Computed values

formula, symmetry, system, method, remark, result, measured
ordered MoTe₁.₅Se₀.₅, "P3m1, no. 156", (0001) surface, "band alignment (HSE06, as a correction to r2SCAN+rVV10)", -, CBM energy above the H⁺/H₂ level at pH 7 (HSE06) 0.26 eV; OER driving force of photogenerated holes at pH 7 from HSE06 -0.72 eV; lower of the HER and OER driving forces at pH 7 for the most stable facet (HSE06) -0.72 eV, -
monoclinic double perovskite MoCaSr₂O₆, -, -, HSE06, -, formation energy -2.71 eV per atom, -
Cd2SnSe4, I-4, wavelength: 589, HSE06 with independent particles, -, "electronic dielectric constant ε∞ (HSE06, IPA) 6.54", -
Ba₃Ge₅, "Cmcm, no. 63", -, r²SCAN, -, mean E_vac for a set of vacancies 0.91 eV, -
CuAgSO₄, "Fdd2, no. 43", no spin, HSE06, -, computed bandgap 3.05 eV, -
TcNb₂Hf, "Immm, no. 71", -, r²SCAN, -, net spin moment 0.00 Bohr magnetons per atom, -
W₂TiO₈, "C2/c, no. 15", -, G0W0 with the Bethe-Salpeter equation (from r2SCAN), -, computed optical energy gap from BSE on top of G0W0 3.71 eV; G0W0-BSE energy of the first direct exciton 3.71 eV; computed exciton binding energy included in the optical gap 0.44 eV, -
InS, Pnnm, N on S's site, "the study of a defect (r2SCAN, against HSE06's band edges)", -, ΔHf of the defect at EF = E_VBM + Eg/2 in its most favorable growth limit 2.27 eV, -
Ir₂CeB, "I4₁/amd, no. 141", (001) surface, r²SCAN, -, surface formation energy 1.35 J m⁻², -
Sr15CaCo8Nb8O48, Cm, -, r2SCAN+U, -, formation energy -2.80 eV per atom, -
Nb₄PtCo₂Se₁₂, "C2/m, no. 12", -, r2SCAN+rVV10, -, sliding barrier ΔE_slide 3.48 meV Å⁻²; interlayer sliding barrier (at the harder gap if there are two) 3.48 meV Å⁻², -
Ti₃HfN, "C2/m, no. 12", (312̄) surface, r²SCAN, "on (31−2), nearest to Ti", H₂O dissociation barrier relative to the adsorbed molecule at the r2SCAN level 0.12 eV; transition-state energy ETS for dissociative adsorption of H₂O (r²SCAN) -0.844 eV, -
Zn₂MgAs₂, "P3̄m1, no. 164", -, HSE06+D3, -, formation energy -0.43 eV per atom, -
N₆SO₂, "C2/c, no. 15", (101) surface, r2SCAN+rVV10, -, surface formation energy 0.11 J m⁻², -
M-type LuTaO4, C2/c, -, HSE06, -, formation energy -3.35 eV per atom, -
Nb₂TiTe₆, "C2/m, no. 12", -, rev-vdW-DF2, -, atomic volume 26.3 Å^3/atom, -
Sr₂OCl₂, "Ibam, no. 72", vanadium incorporated on the strontium sublattice, the study of a defect in HSE06 (with r2SCAN+rVV10's lattice and size correction), -, "donor ionisation energy EC − ED calculated with HSE06 1.75 eV; defect acceptor charge transition level (CTL) relative to EV from the HSE06 hybrid functional 4.94 eV; HSE06 trap depth of the deepest defect level, relative to the nearest band edge 1.75 eV", -
Lu7Y8VO16(O2)8, Cm, -, r²SCAN, the magnetic order is undecided, net spin moment 0.04 Bohr magnetons per atom, -
Rb₂O₂, "Immm, no. 71", no spin, r2SCAN+U, -, formation energy -1.20 eV per atom, Rb2O2 (Immm): formation enthalpy -472 kJ/mol (298 K)
BaMg12, I4/mmm, -, r2SCAN+rVV10, -, atomic volume 25.4 Å^3/atom, -
AlCr₇VTa₃, "P3m1, no. 156", -, r²SCAN, -, atomic volume 13.6 Å^3/atom, -
AlCdSbSe, "R3m, no. 160", -, HSE06+D3, -, net spin moment 0.00 Bohr magnetons per atom, -
ZrSi₂O₆, "C2/c, no. 15", nitrogen interstitial defect (Nᵢ), "r2SCAN, against HSE06's band edges", -, donor CTL below the CB minimum 4.51 eV; acceptor ionization energy ΔEA from the valence band edge 3.20 eV; depth of the deepest CTL from the closest band edge 3.20 eV, -
double perovskite WNiBa₂O₆, -, (111) surface, r2SCAN+U, -, surface formation energy 1.07 J m⁻², -
NiHg₂K₂Br₈, "C2/m, no. 12", -, r2SCAN+rVV10, -, formation energy -0.96 eV per atom, -
alpha-Mg₃As₂, -, no spin, r²SCAN, -, atomic volume 23.6 Å^3/atom, Mg3As2 (Ia-3): volume 23.43 Å³/atom (diffraction)
Rh₅Si₃, "Pbam, no. 55", -, r²SCAN, -, atomic volume 13.2 Å^3/atom, -
WMgSr₂O₆, "P2₁/c, no. 14", -, r2SCAN+rVV10, -, net spin moment 0.00 Bohr magnetons per atom, -
Ga₂Fe₃, "R3̄m, no. 166", (0001) surface, r²SCAN, -, O adsorption energy (r2SCAN) -0.55 eV, -
Ni6SnSi, P4/mmm, (113) surface, r²SCAN, -, work function Φ 4.67 eV, -
AlCa₃Na₃P₄, "P6₃mc, no. 186", -, r²SCAN, -, modulus of elasticity in shear 26 GPa; elastic modulus (E) 66 GPa, -
SrSnS3, Pnma, "(010) surface, atoms: as cut", r2SCAN+rVV10, -, semi-local DFT ionization potential (IP) 4.86 eV; depth of the conduction band minimum below the vacuum level in semilocal DFT 3.78 eV, -